First-principles data

arsenic selenide (As₂Se₃) (space group C2/m), [010] axis strained uniaxially by +2% by vdW-DF2 -> calculated minimum direct band gap 0.600 eV; vs expt.: unstrained As2Se3 (phase not stated): smallest direct gap 2.0 eV (single crystal, 300 K, optical absorption)
potassium hexabromoplatinate (K₂PtBr₆) (space group P4/mnc), +2.25% biaxial strain parallel to (001) by DFT-PBEsol -> calculated minimum direct band gap 1.235 eV
AcCd₂BiO₆ (space group R3), -3.6% biaxial strain parallel to (0001) by DFT-HSE06 -> calculated minimum direct band gap 2.461 eV, hole eff. mass (directional harmonic avg.) 3.213 m_e, strain energy per atom 29.94 meV/atom, average in-plane stress (tensile positive) -8.535 GPa
MgZn₃Te₄ (space group P4̄m2) by DFT-HSE06 -> calculated minimum direct band gap 2.445 eV, hole eff. mass (directional harmonic avg.) 0.284 m_e; vs expt.: MgZn3Te4 (alloy, F-43m): band gap 2.4 eV (UV-vis-NIR transmittance)
La₂CdPtO₆ (space group R3̄), [11̄00] axis strained uniaxially by +2.4% by DFT-PBEsol -> calculated minimum direct band gap 1.761 eV
NaLi3Au4Br8 (space group R-3m), +2.4% biaxial strain in the (0001) plane, other dimensions held by r2SCANh -> calculated minimum direct band gap 3.922 eV
K6AsBi (space group P-6m2), -0.5% biaxial strain in the (10-10) plane by DFT-HSE06 -> calculated minimum direct band gap 0.558 eV, strain energy per atom 0.205 meV/atom, average in-plane stress (tensile positive) -0.126 GPa
ScPb2TaO6 (space group P4/mmm), at 16 GPa by DFT (LDA) -> calculated minimum direct band gap 1.750 eV
CH7P7O4 (space group Pc), +2% biaxial strain in the (100) plane, other dimensions held by r2SCAN+D3(BJ)-ATM -> calculated minimum direct band gap 1.523 eV
Cs₂Cu₂Cd₂Se₃S (space group Cm), [100] axis strained uniaxially by +1.5% by M06-SX -> calculated minimum direct band gap 3.428 eV
FeGaAl (space group I4mm), at 6 GPa by PBE0 -> calculated minimum direct band gap 2.171 eV
PbLa₂O₄ (space group Fd3̄m), in the BaLa₂O₄ lattice by DFT-HSE06 -> calculated minimum direct band gap 4.116 eV
C3H7NO2S (space group P212121) by HSE12s -> calculated minimum direct band gap 6.282 eV
Sc₄In₃N₇ (space group I4/mmm), at 12 GPa by DFT-HSE06 -> calculated minimum direct band gap 1.614 eV, median photon energy hν for optical transitions 6.713 eV
Ba₃Mg₂Cu₂Bi₄ (space group P3̄m1), -2% biaxial strain parallel to (0001) by DFT-HSE06 -> calculated minimum direct band gap 0.532 eV
β-SrGeP₂O₈ by vdW-DF2 -> calculated minimum direct band gap 3.602 eV
Pb₂Hg₆Se₄Te₃S (space group Fmm2) by DFT-HSE06 -> calculated minimum direct band gap 0.827 eV
Li₂CuSbS₄ (space group Pc) by DFT-PBEsol -> calculated minimum direct band gap 0.954 eV
bismuth oxide iodide (BiOI), ultrathin sheet, biaxial in-plane strain ε = +2.25% by HSE06@PBE -> calculated minimum direct band gap 2.492 eV
BaSb3 (space group P21/c), -1.2% biaxial strain in the (001) plane by DFT-HSE06 -> calculated minimum direct band gap 1.100 eV, strain energy per atom 1.455 meV/atom, average in-plane stress (tensile positive) -0.488 GPa
lead metastannate (PbSnO₃) (space group C2/m), -0.75% biaxial strain parallel to (001) by TM -> calculated minimum direct band gap 2.132 eV; vs expt.: unstrained PbSnO3 (Fd-3m): band gap 2.8 eV (powder, UV-vis diffuse reflectance)
magnesium dichloride (MgCl₂), ultrathin sheet, biaxial in-plane strain ε = +0.5% by WC -> calculated minimum direct band gap 6.286 eV
K₃NaAu₂As₂ (space group Pm) by B3LYP -> calculated minimum direct band gap 1.920 eV
In6TeSe2S3 (space group P3m1) by HSE06+D3 -> calculated minimum direct band gap 0.803 eV, median photon energy hν for optical transitions 5.415 eV